First-principles data

NbRhGe in P-62m / r²SCAN+rVV10 / volume 15.3 Å^3/atom
rock-salt calcium polonide / r²SCAN+rVV10 / volume 34.3 Å^3/atom
HgCd2Pt3Te6Cl6 in P-31m / r²SCAN+rVV10 / volume 26.6 Å^3/atom
scheelite-type strontium molybdate / HSE06 hybrid DFT / volume 14.8 Å^3/atom; vs experimental value: volume = 14.59 Å³/atom (diffraction)
ordered CaIn0.5Ga0.5 in Fm-3m / DFT (PBEsol) / volume 25.5 Å^3/atom
Co3Mn7O11 in P1 / r²SCAN+U / volume 10.9 Å^3/atom
RuBe2Si in P4/mmm / DFT (PBEsol) / volume 10.6 Å^3/atom
BaSrMgMoO6 in F-43m / r2SCAN meta-GGA / volume 12.8 Å^3/atom
ZrSeS2 in P21/m / r²SCAN+rVV10 / volume 22.3 Å^3/atom
Ta2ReB2 in P4/mbm / r2SCAN meta-GGA / volume 11.9 Å^3/atom
Ti6IrNbO16 in C2/m / r²SCAN+U / volume 10.7 Å^3/atom
Li2La2Pr4Ga in I4/mmm / DFT (PBEsol) / volume 28.7 Å^3/atom